Computed values

We ran PET-OMat-S (machine-learned potential) on AgCd2GaTe4 (space group I-42m) (remark: without LO-TO splitting) and found that its top zone-centre optical mode is 185 1/cm.

We ran PET-OMat-S (machine-learned potential) on rock-salt BaO (space group Fm-3m) (+1% biaxial strain in the (001) plane, other dimensions held) (remark: without LO-TO splitting) and found that its top zone-centre optical mode is 99 1/cm. When unstrained BaO (Fm-3m) is measured, the highest zone-centre phonon is 146 cm⁻¹ (infrared TO mode).

When monoclinic Ba3SrAu2O4Br2 (space group Cm) (cell parameters taken from Ba3SrAu2O4I2) is calculated with r2SCAN (remark: without LO-TO splitting), the top zone-centre optical mode is 570 1/cm.

When orthorhombic PNO2F6 (space group Cmmm) (pressure: 1 GPa) is calculated with r2SCAN+D3(BJ) (remark: without LO-TO splitting), the top zone-centre optical mode is 2457 1/cm.

When rhombohedral Ba2SrAs2O8 (space group R-3m) is calculated with vdW-DF3-opt2 (remark: without LO-TO splitting), the top zone-centre optical mode is 839 1/cm.

We ran PET-OMat-S (machine-learned potential) on Te (space group P3121) (-1% uniaxial strain along [0001]) (remark: without LO-TO splitting) and found that its top zone-centre optical mode is 129 1/cm. Experimentally, unstrained Te (P3221) has a highest zone-centre phonon of 142 cm⁻¹ (Raman).

We ran PBEsol on trigonal Pd2AuIn3 (space group P-3m1) (remark: without LO-TO splitting) and found that its top zone-centre optical mode is 145 1/cm.

When Mg2PtCu (space group P4/mmm) is calculated with PET-MAD-S 1.6 (machine-learned potential) (remark: doubtful: it relaxed to a cell whose proportions differ from the given one's by over 8%; without LO-TO splitting), the top zone-centre optical mode is 324 1/cm.